formula & symmetry & system & theory & remark & result & measured \\
\hline
Mg2ZnO3 & P-3m1 & +2.4% biaxial strain in the (0001) plane & PBE+D3(BJ) & - & calculated minimum vertical band gap 3.317 eV & - \\
Al8P7As & Pmm2 & - & GFN1-xTB (tight binding) & - & Voigt–Reuss–Hill shear modulus 35.98 GPa; isotropic Young's modulus in the Voigt–Reuss–Hill (VRH) scheme 91.91 GPa & - \\
wurtzite GaP & P63mc & - & GW (G₀W₀@LDA) & - & calculated VBM–CBM gap 2.14 eV & GaP (P63mc): band gap = 2.19 eV (nanostructure, film, 10 K, photoluminescence excitation) \\
BaNiSTe & No. 25 & - & PET-OMat-S (machine-learned potential) & - & cell volume per atom 26.2 Å³/atom & - \\
aurous iodide (AuI) & No. 138 & - & GLLB-SC & - & m$_{e}$* 0.49 mₑ & - \\
Ag3Cu3Sn2 & Amm2 & +0.8% biaxial strain in the (001) plane & PBEsol & doubtful & strain energy 0.835 meV atom⁻¹ & - \\
GaAl$_{2}$Sb$_{3}$ & No. 156 & - & GW (G₀W₀@PBE) & - & calculated minimum vertical band gap 0.822 eV & - \\
Au2Ni2Pd2InGe & P3m1 & - & PBEsol & - & calculated VBM–CBM gap 0.00 eV & - \\
ErYInCd & F-43m & - & PET-OMat-S (machine-learned potential) & - & lowest zone-centre optic mode frequency (negative when imaginary) 96.60 cm-1 & - \\
RuHfPb₂O₆ & C2/m & - & SevenNet-l3i5 (machine-learned potential) & - & lowest zone-centre optic mode frequency (negative when imaginary) 31.29 cm-1 & - \\
CsKF2 & P4/mmm & - & PBE & doubtful & direction-averaged hole mass m$_{h}$ (harmonic mean) 1.742 mₑ & - \\
Sc$_{2}$Pt$_{3}$Si$_{2}$ & No. 55 & biaxial ε$_{∥}$ = +0.75%, (010) plane & PET-OMAD-S (machine-learned potential) & - & strain energy 1.838 meV atom⁻¹; ⟨σ$_{∥}$⟩ (tension positive) 2.433 GPa & - \\
YScAlN3 & Imm2 & - & mBJ & - & calculated minimum vertical band gap 2.025 eV & - \\
ScGe$_{2}$SbTe$_{5}$ & No. 156 & under 4 GPa & rev-vdW-DF2 & - & relative volume change -7.363 % & - \\
MnFeNi$_{6}$ & No. 123 & - & PBEsol & - & net magnetic moment μ 1.22 μ_B/atom & - \\
MoSeTe & - & sheet, -1.2% uniaxial strain in its plane, at right angles to a shortest lattice vector & PBE & - & electron affinity 3.80 eV & - \\
B2PSb & R3m & - & PET-MAD-S 1.6 (machine-learned potential) & - & formation enthalpy 0.06 eV/atom & - \\
K$_{6}$TaNbO$_{16}$ & No. 5 & - & PBE & doubtful & direction-averaged hole mass m$_{h}$ (harmonic mean) 4.342 mₑ & - \\
Sr$_{2}$CaHf$_{3}$O$_{9}$ & No. 123 & under 4.5 GPa & r2SCAN & - & m$_{e}$* 0.48 mₑ & - \\
FeRhNi$_{2}$ & No. 156 & - & r2SCAN & - & net magnetic moment μ 1.29 μ_B/atom & - \\
MgCoGeO$_{4}$ & No. 74 & biaxial ε$_{∥}$ = -0.5%, (010) plane & PBEsol & - & maximum spin magnetic moment on a single atom 2.300 μB; strain energy 0.450 meV atom⁻¹; ⟨σ$_{∥}$⟩ (tension positive) -1.461 GPa & - \\
WMo$_{7}$N$_{8}$ & No. 10 & +2% [100] uniaxial strain & MACE-MPA-0 (machine-learned potential) & - & cell volume per atom 10.0 Å³/atom & - \\
Ga$_{3}$Al$_{2}$Sb$_{3}$Bi$_{2}$ & No. 160 & biaxial ε$_{∥}$ = -1%, (0001) plane & PET-OMat-S (machine-learned potential) & - & strain energy 1.837 meV atom⁻¹; ⟨σ$_{∥}$⟩ (tension positive) -0.951 GPa & - \\
Hf$_2$SrBaO$_6$ & #225 & -3.6% (001) biaxial strain & MACE-MPA-0+D3(BJ) (machine-learned potential) & - & strain energy 49.17 meV atom⁻¹; ⟨σ$_{∥}$⟩ (tension positive) -16.62 GPa & - \\